| formula | symmetry | case | theory | remark | result | observed |
|---|---|---|---|---|---|---|
| C10H8 | P2_1/c | at p = 0.5 GPa | LDA | doubtful | hole mass (harmonic mean over directions) 2.559 m_e | - |
| Ta2W3 | I4/mmm | - | r²SCAN+SOC | - | energy of formation -0.11 eV/atom | - |
| MnGeO3 | R32 | - | r2SCAN | not the ground state | energy of formation -1.80 eV/atom | - |
| Cu7Cd | Fm-3m | - | PBEsol | - | bulk modulus 147 GPa | - |
| HfZrIr2Co2In2 | P-4m2 | - | PBEsol | - | net moment 0.25 μB/atom | - |
| BaTi2AlO6 | Cm | - | TM | - | calculated band gap 0.15 eV | - |
| Au2CoSn | Fm-3m | - | optPBE-vdW | not the ground state | volume 18.2 Å³/atom | - |
| AlB2P3 | P6_3mc | - | HSE06 | - | calculated band gap 0.85 eV | - |
| HfV2N | P4/nmm | - | PBEsol+DMFT | - | largest lasting moment of a d shell in the paramagnet 0.404 μB; largest instantaneous moment of a d shell 1.915 μB; mass enhancement of the quasiparticles 1.337 | - |
| NbV2P | Cmcm | (001) biaxial strain, ε = -2% | r2SCAN | - | calculated band gap 0.00 eV | - |
| CdHgSTe | P3m1 | +0.5% biaxial strain in the (11-20) plane | Stillinger-Weber (force field) | - | volume 29.1 Å³/atom | - |
| Fe6GaTl | P4/mmm | - | WC | - | density of states within about 0.2 eV of the Fermi level 0.470 states/eV per atom; spin polarisation near the Fermi level -58.17 %; largest spin moment on one atom 2.508 μB | - |
| PbGeSO6 | P312 | - | PBEsol | - | volume 12.0 Å³/atom | - |
| MgGeS2 | P4/mmm | - | r²SCAN+rVV10 | - | energy of formation -0.96 eV/atom | - |
| Ga2Si4O11 | P-1 | - | MACE-MPA-0+D3(BJ) (machine-learned potential) | without LO-TO splitting | top optical phonon 1073 cm-1 | - |
| In3S4 | Fd-3m | (001)-plane biaxial strain: +2%, cell clamped out of plane | PBEsol | - | density of states within about 0.4 eV of the Fermi level 0.336 states/eV per atom; mean in-plane stress, positive in tension 2.325 GPa | - |
| Ge6Se5Te | C2/m | - | r2SCAN | - | energy of formation -0.12 eV/atom | - |
| CoNi7B4 | Amm2 | +1% [001] uniaxial strain | PBEsol+DMFT | - | calculated band gap 0.00 eV | - |
| C12H16NiO2S8 | P-1 | at p = 4 GPa | r²SCAN+D3(BJ) | - | lattice constant a 7.149 Å; lattice constant b 7.273 Å; lattice constant c 8.539 Å; density 2.146 g/cm³; mean distance to the nearest neighbour 1.292 Å; shortest distance from C to its first shell of neighbours 1.086 Å | - |
| TiNbSb | P4/nmm | - | r2SCAN | - | energy of formation -0.37 eV/atom | - |
| Sc5SiSeS3 | Cm | (010) biaxial strain, ε = -1.2% | r2SCAN | - | lattice constant a 11.76 Å; lattice constant b 5.336 Å; lattice constant c 8.310 Å; density 3.851 g/cm³; mean distance to the nearest neighbour 2.587 Å; shortest distance from Si to its first shell of neighbours 2.564 Å | - |
| HgCd3S3Te | P3m1 | - | LDA | - | volume 26.4 Å³/atom | - |
| Hf4N3 | C2/m | (001) biaxial strain, ε = -2% | PBEsol | - | density of states within about 0.2 eV of the Fermi level 0.325 states/eV per atom; energy relative to the unstrained cell 14.46 meV/atom; mean in-plane stress, positive in tension -9.237 GPa | - |
| HgCd2S2Se | R3m | lattice fixed to that of HgZn2S2Se | SCAN0 | - | calculated band gap 2.03 eV | - |
| Cs3InF6 | I4/mmm | - | HLE17 | - | calculated band gap 6.62 eV | - |
| Hf4ZrSnN8 | Amm2 | -2.4% uniaxial strain along [010] | PBEsol | - | volume 11.7 Å³/atom | - |
| La3In2Ga | P-3m1 | - | PBEsol | - | bulk modulus 55 GPa | - |
| Ba2RuNbO6 | P4/mmm | 67% unlike-species pairs, P4/mmm ordering | HSE06 | doubtful: a missing or small moment may come from starting with too little spin, or none | largest spin moment on one atom 0.000 μB | - |
| cubic perovskite SrFeO3 | - | spin spiral with a rotation angle of 120° | LDA | - | net moment 0.00 μB/atom | SrFeO3 (Pm-3m): saturation moment per atom = 0.7 μB (in a saturating field, 4 K, pulsed-field magnetization along [111]) |
| V6PdGa | Pm-3 | - | MACE-MPA-0 (machine-learned potential) | - | volume 13.7 Å³/atom | - |
| rock salt ZnS | Fm-3m | (001) biaxial strain, ε = -0.8% | PET-OMat-S (machine-learned potential) | - | energy relative to the unstrained cell 0.921 meV/atom; mean in-plane stress, positive in tension -1.098 GPa | - |
| MgZn4Se2Te3 | R3m | -2% [11-20] uniaxial strain | PBEsol | - | hole mass (harmonic mean over directions) 0.222 m_e; energy relative to the unstrained cell 2.212 meV/atom; uniaxial stress, positive in tension -1.283 GPa | - |